Calculated properties

Q: What does PET-OMat-S (machine-learned potential) give for Cs2K2TeSe (Imma)?
A: The formation energy per atom is -1.06 eV atom⁻¹.

Q: What does DFT (PBEsol) give for a neutral Ag vacancy in L11 PdAg (R-3m) (32-atom cell, Pd-rich)?
A: The formation energy is 1.20 eV.

Q: What does r2SCAN meta-GGA give for neutral V_{Rh} (site 1 of 3) in Ti4Rh5Cu (P4/mmm, #123) (40-atom cell)?
A: The mean outward NN displacement Δr around the defect is -0.037 Å and the maximum host-atom displacement is 0.063 Å.

Task: estimate the HSE06 hybrid DFT result for the (010) surface plane of HgZnS2 (Pmc2_1, #26) (6.9 Å film).
Answer: electron affinity (EA) 4.02 eV

Task: estimate the HSE06 hybrid DFT result for HfPd2Au6 (C2/m).
Answer: near-Fermi-level density of states (DOS, window half-width ≈ 0.2 eV) 0.270 states/eV per atom

Q: What does PET-OMat-S (machine-learned potential) give for Hg6Cd2SeS3Te4 (Pm, #6)?
A: The formation energy per atom is -0.23 eV atom⁻¹.

Q: What does r²SCAN+D3(BJ)-ATM give for C_{B} in a sheet of BSe (1 in 32)?
A: The cell spin magnetic moment is 1 Bohr magnetons and the maximum local spin moment is 0.238 Bohr magnetons.

Q: What does optB88-vdW give for V14PdIr (Pm-3m, #221) (remark: doubtful: the average over energy may be far from the value at the Fermi level itself, and can even change the other way)?
A: The near-Fermi-level density of states (DOS, window half-width ≈ 0.4 eV) is 1.222 states/eV per atom.

Task: estimate the BEEF-vdW result for Y5ScAl4 (P4/mmm, #123) (remark: doubtful: it includes the strain energy of another functional's geometry).
Answer: formation energy per atom -0.33 eV atom⁻¹

Q: What does HSE03 give for the (100) surface plane of MgAg2Cu (I4/mmm, #139) (8.0 Å film)?
A: The near-Fermi-level density of states (DOS, window half-width ≈ 0.2 eV) is 0.303 states/eV per atom.

Q: What does DFT (PBEsol) give for the (10-11) surface plane of VMo6 (R-3m, #166) (11.2 Å film)?
A: The WF is 4.01 eV.

Q: What does rVV10 give for Bi_{Sn} in Ba2ZrSnO6 (Fm-3m, #225) (1 in 4)?
A: The calculated maximum gap around the Fermi energy is 1.308 eV and the calculated highest occupied to lowest unoccupied eigenvalue gap is 0.000 eV.
In the lab, undoped BaZr0.5Sn0.5O3 (alloy, Pm-3m) shows a band gap of 4.2 eV (UV-vis diffuse reflectance at room temperature).

Q: What does SevenNet-l3i5 (machine-learned potential) give for neutral F_{i} in MgCd2Zn3S6 (Cm, #8) (36-atom cell, from the pure elements)?
A: The formation energy is -2.74 eV.

Task: estimate the HISS result for the (11-20) surface plane of Ca2LaN2 (R-3m, #166) (3.7 Å film).
Answer: calculated electronic band gap 0.00 eV

Q: What does r²SCAN+SOC give for Sn substituting for In (12-fold site) in Ag7Cu2In3 (Pm) (1 in 9)?
A: The near-Fermi-level density of states (DOS, window half-width ≈ 0.4 eV) is 0.285 states/eV per atom.

Task: estimate the HLE17 result for neutral V_{O} (site 4 of 12) in BaPdI4O12 (P1, #1) (36-atom cell).
Answer: calculated maximum gap around the Fermi energy 1.521 eV and calculated highest occupied to lowest unoccupied eigenvalue gap 1.521 eV
As measured, undoped BaPdI4O12 (P1) has a band gap of 1.97 eV (UV-vis diffuse reflectance).

Task: estimate the r2SCAN meta-GGA result for Sb_{Pt} in a sheet of HfSnPtS6 (1 in 4).
Answer: a 6.279 Å, out-of-plane distance between the outermost atoms 2.934 Å, mean dopant–neighbour distance over the 6 closest atoms 2.588 Å and relative variation of the area per atom 1.499 %

Task: estimate the r²SCAN+rVV10 result for a neutral W-on-Co antisite in WMoRu5Co (Amm2) (32-atom cell, from the pure elements).
Answer: formation energy 0.71 eV

Task: estimate the HSE06 hybrid DFT result for orthorhombic LuFeO3.
Answer: a 5.554 Å, b lattice parameter 7.605 Å, unit cell dimension c 5.225 Å, crystal density 8.391 g/cc, mean nearest-neighbour distance 2.042 Å and shortest interatomic distance 2.001 Å
Experimentally, it has a = 5.215, b = 5.554, c = 7.564 Å (orthorhombic perovskite, Pbnm setting, powder XRD, on the paper's own axes) and a density of 8.46 g/cm³ (single crystal, X-ray density, X-ray diffraction).

Task: estimate the r2SCAN meta-GGA result for CsICl6 (R-3m, #166).
Answer: onset of the high-absorption region (α ≥ 10/μm) 2.563 eV, reflectance at 589 nm 20.10 %, 589 nm refractive index 2.625, k at 589 nm 0.000, 193 nm refractive index 0.922 and k at 193 nm 0.000

Q: What does SevenNet-0 (machine-learned potential) give for PdAuIn (R-3m, #166)?
A: The lowest ω_opt(Γ) (< 0 if imaginary) is 47.07 cm^-1.

Task: estimate the PET-OMat-S (machine-learned potential) result for neutral V_{N} (next to 1 Ga and 5 Sc) in Sc3GaN4 (C2/m, #12) (32-atom cell, from the pure elements).
Answer: formation energy 3.18 eV

Q: What does DFT (PBEsol) give for Ru3Rh2Co7 (P3m1, #156)?
A: The B0 is 259 GPa.

Task: estimate the HSE06 hybrid DFT result for Mg2MnGaN4 (Pmn2_1, #31).
Answer: formation energy per atom -0.38 eV atom⁻¹